DFT results

With DFT-PBE, we obtain for ScNbC2 [R-3m] (remark: without LO-TO splitting) a highest zone-center phonon of 683 cm⁻¹.

With DFT-PBE, we obtain for hexagonal C2NbSi [P6_3mc] (remark: without LO-TO splitting) a highest zone-center phonon of 693 cm⁻¹.

With PET-MAD-S 1.6 (machine-learned potential), we obtain for orthorhombic titanium niobium germanide TiNbGe4 [F222] (remark: without LO-TO splitting) a highest zone-center phonon of 285 cm⁻¹.

With PET-OMat-S (machine-learned potential), we obtain for tetragonal YAgIn intermetallic [I4mm] (remark: without LO-TO splitting) a highest zone-center phonon of 136 cm⁻¹.

With DFT-PBEsol, we obtain for orthorhombic RuNi2Al3 intermetallic [Cmmm] (remark: without LO-TO splitting) a highest zone-center phonon of 399 cm⁻¹.

Calculations on rhombohedral GaInSeTe [R3m] with PET-OMat-S+D3(BJ) (machine-learned potential) (remark: without LO-TO splitting) yield a highest zone-center phonon of 244 cm⁻¹.

Calculations on rhombohedral GdKOSe [R3m] with SevenNet-l3i5 (machine-learned potential) (remark: without LO-TO splitting) yield a highest zone-center phonon of 329 cm⁻¹.

Calculations on MgZn5O6 [P31m] with MACE-MPA-0+D3(BJ) (machine-learned potential) (remark: without LO-TO splitting) yield a highest zone-center phonon of 525 cm⁻¹.

With DFT-PBEsol, we obtain for tetragonal NbRuAl2 intermetallic [I-4m2] (remark: without LO-TO splitting) a highest zone-center phonon of 362 cm⁻¹.

Calculations on rhombohedral Fe3Ni2 intermetallic [R-3m] with EAM (force field) (remark: without LO-TO splitting) yield a highest zone-center phonon of 413 cm⁻¹.

With PET-OMAD-S (machine-learned potential), we obtain for orthorhombic hafnium platinum silicide HfPtSi2 [Pmn2_1] (remark: without LO-TO splitting) a highest zone-center phonon of 369 cm⁻¹.

Calculations on tetragonal yttrium tantalum oxide YTaO4 [I-4m2] with DFT-PBE (remark: without LO-TO splitting) yield a highest zone-center phonon of 690 cm⁻¹. In the lab, YTaO4 (C2/c) shows a highest zone-centre phonon of 825 cm⁻¹ (powder, Raman at room temperature).

With EAM (force field), we obtain for monoclinic Cu4Al3 intermetallic [C2/m] (remark: without LO-TO splitting) a highest zone-center phonon of 381 cm⁻¹.

With DFT-PBE, we obtain for orthorhombic tantalum vanadium phosphide TaVP2 [Imm2] (remark: without LO-TO splitting) a highest zone-center phonon of 399 cm⁻¹.

With DFT-PBEsol, we obtain for ScZnAlO4 [R3m] (remark: without LO-TO splitting) a highest zone-center phonon of 693 cm⁻¹.

With SevenNet-0 (machine-learned potential), we obtain for monoclinic vanadium ruthenium oxide VRuO4 [P2_1/c] (remark: without LO-TO splitting) a highest zone-center phonon of 511 cm⁻¹.

With PBE+D3(BJ), we obtain for monoclinic Hf2S3Se3Zr [Cm] (remark: without LO-TO splitting) a highest zone-center phonon of 310 cm⁻¹.

With DFT-PBEsol, we obtain for trigonal Au2CuSn3 intermetallic [P-3m1] (remark: without LO-TO splitting) a highest zone-center phonon of 211 cm⁻¹.

With SevenNet-l3i5 (machine-learned potential), we obtain for tetragonal TiVMnFe intermetallic [P4mm] (remark: without LO-TO splitting) a highest zone-center phonon of 322 cm⁻¹.

With PET-OMat-S (machine-learned potential), we obtain for trigonal CCrHf2N2 [P3m1] (remark: without LO-TO splitting) a highest zone-center phonon of 631 cm⁻¹.

With MACE-MPA-0+D3(BJ) (machine-learned potential), we obtain for monoclinic hafnium zirconium selenide Hf4ZrSe10 [C2/m] (remark: without LO-TO splitting) a highest zone-center phonon of 216 cm⁻¹.

Calculations on monoclinic magnesium zinc bromide MgZnBr4 [C2/m] with PBE+D3(BJ) (remark: without LO-TO splitting) yield a highest zone-center phonon of 281 cm⁻¹.

With PET-OMAD-S (machine-learned potential), we obtain for Pb3S2Se [Imm2] (remark: doubtful; without LO-TO splitting) a highest zone-center phonon of 177 cm⁻¹.

With DFT-PBE, we obtain for ScHfRu2 [P4/mmm] (remark: without LO-TO splitting) a highest zone-center phonon of 278 cm⁻¹.

With DFT-PBEsol, we obtain for Hf3Zr2TiN6 [C2/m] (remark: without LO-TO splitting) a highest zone-center phonon of 567 cm⁻¹.

With SevenNet-0+D3(BJ) (machine-learned potential), we obtain for monoclinic scandium aluminum nitride Sc4AlN5 [C2/m] (remark: without LO-TO splitting) a highest zone-center phonon of 669 cm⁻¹.

With DFT-PBEsol, we obtain for rhombohedral BrCl4Na4Tl [R-3m] (remark: without LO-TO splitting) a highest zone-center phonon of 236 cm⁻¹.

Calculations on orthorhombic TiNiAl4 intermetallic [Amm2] with PET-OMat-S (machine-learned potential) (remark: without LO-TO splitting) yield a highest zone-center phonon of 369 cm⁻¹.

Calculations on orthorhombic titanium molybdenum nitride TiMo3N2 [Imm2] with MACE-MPA-0 (machine-learned potential) (remark: without LO-TO splitting) yield a highest zone-center phonon of 512 cm⁻¹.

With DFT (LDA), we obtain for trigonal CoCuAl3 intermetallic [P3m1] (remark: without LO-TO splitting) a highest zone-center phonon of 388 cm⁻¹.

Calculations on hexagonal ThRhAl intermetallic [P-62m] with SevenNet-0 (machine-learned potential) (remark: without LO-TO splitting) yield a highest zone-center phonon of 284 cm⁻¹.

With PET-OMat-S+D3(BJ) (machine-learned potential), we obtain for monoclinic Bi2Sb4Te9 [C2/m] (remark: without LO-TO splitting) a highest zone-center phonon of 158 cm⁻¹.